{"formula": "filled beta-cristobalite-type CsTaN2", "sg": "Fd-3m", "xc": "LDA", "remark": "without LO-TO splitting", "top zone-centre optical mode [cm-1]": 1146}
{"formula": "Mo2Ag3Co3", "sg": "Amm2", "xc": "PBEsol", "density of states N(E) averaged over approximately E_F ± 0.2 eV [states/eV per atom]": 1.092, "spin polarization near the Fermi level [%]": -0.19, "maximum site-projected spin moment [μB]": 0.407}
{"formula": "ZrMo2O8", "sg": "P-3m1", "case": "at 6 GPa", "xc": "LDA", "remark": "doubtful", "hole effective mass (harmonic mean over directions) [m₀]": 3.289}
{"formula": "Ni3Cu5", "sg": "P4mm", "xc": "v2-sregTM", "computed band gap E_g [eV]": 0.0}
{"formula": "La2CCl2", "sg": "P-3m1", "case": "on the lattice of Gd2CCl2", "xc": "r²SCAN+D3(BJ)", "computed band gap E_g [eV]": 0.3}
{"formula": "S", "sg": "P3221", "xc": "HSE06+D3", "average volume per atom [A^3/atom]": 27, "expt.": "S (Fddd): volume = 25.32 Å³/atom (diffraction)"}
{"formula": "Ti3NbC2N2", "sg": "R3m", "case": "-4.5% uniaxial strain along [11-20], other dimensions held", "xc": "PBEsol", "computed band gap E_g [eV]": 0.0}
{"formula": "Ag8Cu", "sg": "C2/m", "xc": "r2SCAN", "a-axis lattice constant [Å]": 9.676, "unit-cell parameter b [Å]": 2.863, "lattice parameter c [Å]": 11.85, "mass density [g cm⁻³]": 10.24, "mean NN distance [Å]": 2.785, "β (conventional cell) [degrees]": 113.8}
{"formula": "V3Al2C2N3", "sg": "R3m", "xc": "PBEsol", "average volume per atom [A^3/atom]": 9}
{"formula": "ilmenite-type CaSnO3", "case": "+1.5% shear strain between [1-100] and [11-20]", "xc": "M08-SO", "computed min. direct gap [eV]": 7.656, "median of the optical transition energies [eV]": 13.72}
{"formula": "ZrPdNiAl", "sg": "P-6m2", "xc": "PBEsol", "average volume per atom [A^3/atom]": 16}
{"formula": "MgZnPbTiO6", "sg": "R3", "xc": "PBEsol", "hole effective mass (harmonic mean over directions) [m₀]": 1.937}
{"formula": "CoNi12Ag3", "sg": "P4/mmm", "xc": "MS-B86bl", "magnetization M [μ_B/atom]": 0.6}
{"formula": "Co3Cu3Sn2", "sg": "Amm2", "xc": "PBEsol", "density of states N(E) averaged over approximately E_F ± 0.2 eV [states/eV per atom]": 0.932, "spin polarization near the Fermi level [%]": -37.14, "maximum site-projected spin moment [μB]": 0.897}
{"formula": "Ba2TaPbO6", "sg": "P4/mmm", "xc": "MACE-MPA-0 (machine-learned potential)", "average volume per atom [A^3/atom]": 16}
{"formula": "Sr4ZnCdSn4O2S12", "sg": "P-4", "xc": "PBEsol", "C33 [GPa]": 77.79, "C44 [GPa]": 16.78, "ν_VRH": 0.305, "polycrystalline longitudinal sound velocity [km/s]": 4.156, "v_t (polycrystal) [km/s]": 2.202, "Debye temperature derived from elastic moduli [K]": 251.4}